First-principles data

Calculations on As1 Ga4 P4 Tl1 [I-4] with r2SCAN+rVV10 yield a cell volume per atom of 21.8 Å³ per atom.
With r2SCAN+rVV10, we obtain for Bi2 Cs1 Na1 Pd1 [Cmcm] a net magnetic moment μ of 0.00 μB per atom.
With HSE06, we obtain for Hf3 O12 Sc4 [R3] a calculated energy gap of 6.00 eV.
Calculations on As2 Ir3 P4 [P21/c] with r2SCAN yield a shear modulus μ of 131 GPa and an E-modulus of 321 GPa.
Calculations on spinel zinc thioindate with HSE06+D3 yield a cell volume per atom of 20.8 Å³ per atom. When ZnIn2S4 (Fd-3m) is measured, the volume is 21.21 Å³/atom (diffraction).
Calculations on dilithium selenide [P63/mmc] with r2SCAN+D4 yield a net magnetic moment μ of 0.00 μB per atom.
Calculations on C1 Cl2 Cs1 O3 Tl3 [Pm] with r2SCAN+rVV10 yield a shear modulus μ of 7 GPa and an E-modulus of 19 GPa.
Calculations on gallium(III) arsenate [Imma] (no spin) with r2SCAN+U yield a density of 5.56 g/cm^3. Experiment gives GaAsO4 (hexagonal, P3121) a density of 4.2 g/cm³.
With r2SCAN+rVV10, we obtain for Pt3 Rb2 Se4 [Fmmm] a density of 7.41 g/cm^3, an energy relative to competing phases of 14 meV per atom and a cohesive energy Ec of 4.19 eV/atom.
Calculations on Ni2SiO4 [Fd-3m] with a test of r2SCAN+U's magnetic order (no splitting calculated) yield a mean altermagnetic spin-splitting energy calculated with the HSE06 hybrid functional of 0.000 eV.
Calculations on minrecordite (CaZn(CO3)2) with r2SCAN+rVV10 yield a cell volume per atom of 10.6 Å³ per atom.
Calculations on Br3 K3 Mg4 Se4 [Amm2] with r2SCANh yield a calculated energy gap of 4.03 eV.
With HSE06, we obtain for Co1 O3 Rb2 [Cmme] a cell volume per atom of 20.3 Å³ per atom.
Calculations on alpha-Zr2N2S with LDA yield a calculated energy gap of 0.51 eV. In experiments on Zr2N2S (P63/mmc), the optical gap is 2.9 eV (film, nanostructure, 99 nm, ellipsometry).
With r2SCAN+rVV10, we obtain for Ag1 F6 Rb1 Sc1 [Imma] a maximum atomic magnetic moment μ_max of 0.52 μ_B, a saturation magnetic polarisation Js of 0.00 T and a magnetic energy difference ΔE = E_other − EFM (lowest-energy other order) of -27 meV per magnetic atom.
Calculations on H6 Mg1 O6 Si1 [P1] with r2SCAN+rVV10 yield an E_form of -1.77 eV/atom.
Calculations on S3 Ta1 Tl1 [Pnma] with r2SCAN yield a density of 6.73 g/cm^3, an energy relative to competing phases of -32 meV per atom and a cohesive energy Ec of 4.74 eV/atom.
With r2SCAN, we obtain for Li5 O6 Tc1 [C2/m] a calculated energy gap of 1.69 eV.
With PBE, we obtain for Al1 B2 Ru5 Ta2 [P4/mbm] a cell volume per atom of 12.9 Å³ per atom.
With r2SCAN, we obtain for TiReSi4 [P6222] a net magnetic moment μ of 0.00 μB per atom.
Calculations on EuPt2Cd2 [I4/mmm] with r2SCAN yield a shear modulus μ of 22 GPa and an E-modulus of 60 GPa.
With HSE06, we obtain for In1 O11 Sr2 Ta3 [P63/m] a net magnetic moment μ of 0.00 μB per atom.
Calculations on NbNiPt [I4mm] with r2SCAN yield a density of 13.07 g/cm^3, an energy relative to competing phases of 31 meV per atom, a cohesive energy Ec of 6.10 eV/atom and a D(EF) of 0.47 per eV per atom.
Calculations on NiPdGe2 [P21/m] with r2SCAN yield an E_form of -0.32 eV/atom.
Calculations on Cl6 Mo1 W1 [C2/c] with r2SCAN+rVV10 yield a cell volume per atom of 21.8 Å³ per atom.
Calculations on Cs1 Cu1 K4 Sb2 [R-3m] with HSE06 yield a calculated energy gap of 1.57 eV.
With r2SCAN, we obtain for Ni1 Sb4 Ti4 [C2/m] a cell volume per atom of 20.2 Å³ per atom.
With r2SCAN, we obtain for orthorhombic vanadium hemicarbide a density of 5.84 g/cm^3, an energy relative to competing phases of 9 meV per atom, a cohesive energy Ec of 6.22 eV/atom and a D(EF) of 0.46 per eV per atom. As measured, V2C (phase not stated) has a density of 5.75 g/cm³ (specific gravity).
With r2SCAN+U, we obtain for Fe1 Mn1 O2 [Pnma] a net magnetic moment μ of 0.00 μB per atom.
Calculations on Sc2Mg3Ni4Al7 [Cm] with r2SCAN yield a cell volume per atom of 16.0 Å³ per atom.
Calculations on scheelite-type hafnium germanate with DD-RSH-CAM with spin-orbit coupling yield a calculated DD-RSH-CAM minimum direct gap minus fundamental gap of 0.09 eV.
With r2SCAN+rVV10, we obtain for Cd1 Hg1 Se2 [I-42d] a cell volume per atom of 28.7 Å³ per atom.